SnSiO4 (Cmmm), -0.5% biaxial strain in the (010) plane | GW (G0W0@LDA) | theoretical band gap 4.44 eV
In2AlAs3 (P3m1) | MACE-MPA-0 (machine-learned potential) | bulk modulus B 56 GPa
Mg3LaMn4O12 (Im-3) | r²SCAN | magnetic moment 0.65 μB per atom
Al3Ga3WO12 (R3), at 6 GPa | DFT-LDA | theoretical band gap 3.14 eV
quartz (SiO2) (P3221) | GGA-PBEsol | lowest q = 0 optical phonon frequency ν_opt (minus sign if imaginary) 121.3 cm-1 | one-third of the trace of the high-frequency dielectric tensor 2.481 [expt.: electronic permittivity = 2.4 (α-quartz)]
WMoS4 (P-6m2), +1.2% biaxial strain in the (0001) plane | PBE+D3(BJ) | out-of-plane strain normal to (0001) -0.394 %
SmCrO3 (Pnma) | PBE+U | lattice parameter along the a axis 5.627 Å | unit cell dimension b 7.746 Å | cell parameter along the c axis 5.405 Å [expt.: a = 3.812 Å (perovskite, cubic or pseudocubic cell, on the paper's own axes)]
Zn3SiO5 (P4/nmm), (001) in-plane biaxial strain of -1% | rigid-ion Morse (force field) | cell volume per atom 10.3 Å³/atom
ordered InP0.5As0.5 (P3m1) | GGA-PBEsol | bulk modulus B 60 GPa
Sb2AsPS8, sheet | GGA-PBEsol | hole effective mass (harmonic mean over directions) 0.232 mₑ
Ni3SO6 (R3) | r²SCAN (remark: not the ground state; without LO-TO splitting) | highest-frequency Γ mode without LO–TO splitting 707 cm-1
TlGaBi2 (P-4m2) | GGA-PBE | theoretical band gap 0.00 eV
VZrTiN3 (P3m1), +3% shear strain between [11-20] and [0001] | MACE-MPA-0 (machine-learned potential) | strain energy Es 3.865 meV atom⁻¹ | shear stress component 4.101 GPa
Cu3SiTe (Pmmm) | PET-OMAD-S (machine-learned potential) (remark: without LO-TO splitting) | highest-frequency Γ mode without LO–TO splitting 350 cm-1
Li2Nb4O11 (C2/m), 3 GPa | HSE | theoretical band gap 4.11 eV
KLaPt2Sb2 (Pmm2) | LAK | DOS within ~0.2 eV of EF 0.512 states/eV per atom
WNb (Cmmm) | MACE-MPA-0 (machine-learned potential) | Voigt–Reuss–Hill shear modulus 92.79 GPa | Young's modulus E in the Hill approximation 250.7 GPa | VRH Poisson's ratio 0.351 | longitudinal sound velocity vl (polycrystalline) 5.465 km/s | polycrystalline transverse sound velocity 2.621 km/s | Debye temperature derived from elastic moduli 341.1 K
WP2 (C2/m), +2% uniaxial strain along [001] | GGA-PBE | cell volume per atom 15.0 Å³/atom [expt.: unstrained WP2 (C2/m): volume = 14.60 Å³/atom (diffraction)]
CsLaO2 (P63/mmc) | HSE06@PBE | theoretical smallest direct gap 4.424 eV
AsSi2TaO8 (I-4m2) | MACE-MPA-0 (machine-learned potential) | E_f -2.43 eV/atom
FeMn2 (P-3m1) | MEAM (force field) (remark: without LO-TO splitting) | highest-frequency Γ mode without LO–TO splitting 218 cm-1
PbHgSSe (Pmm2), 3 GPa | PET-OMat-S (machine-learned potential) | cell volume per atom 25.4 Å³/atom
FeCo3B4 (Pm) | PET-OMat-S (machine-learned potential) (remark: without LO-TO splitting) | highest-frequency Γ mode without LO–TO splitting 707 cm-1
Pr2CN2O2 (P-3m1) | GGA-PBE | magnetic moment 0.57 μB per atom
BiSbSe3, isolated sheet | GGA-PBE | electron affinity χ 4.90 eV
ordered CdS0.5Se0.5 (R3m) | r²SCAN | hole effective mass (harmonic mean over directions) 0.312 mₑ
Sc2InGaO6 (Cm), +1.5% uniaxial strain along [010], other dimensions held | GGA-PBE | strain energy Es 1.792 meV atom⁻¹ | axial stress under uniaxial loading (tensile positive) 3.054 GPa
W2C (P-31m), (0001) in-plane biaxial strain of +3% | GGA-PBE | cell volume per atom 13.0 Å³/atom
Si7C3Ge4 (R3m), (0001) in-plane biaxial strain of -3% | DFT-LDA | DOS within ~0.4 eV of EF 0.188 states/eV per atom
Cs2FI (R-3m) | revPBE+D3(BJ) | hole effective mass (harmonic mean over directions) 1.535 mₑ
ErGa2 (P6/mmm) | GGA-PBEsol | cell volume per atom 19.4 Å³/atom [expt.: volume = 20.66 Å³/atom (diffraction)]
CaFe2As2 (I4/mmm), same cell size and shape as BaFe2As2 | DFT-LDA | magnetic moment 0.88 μB per atom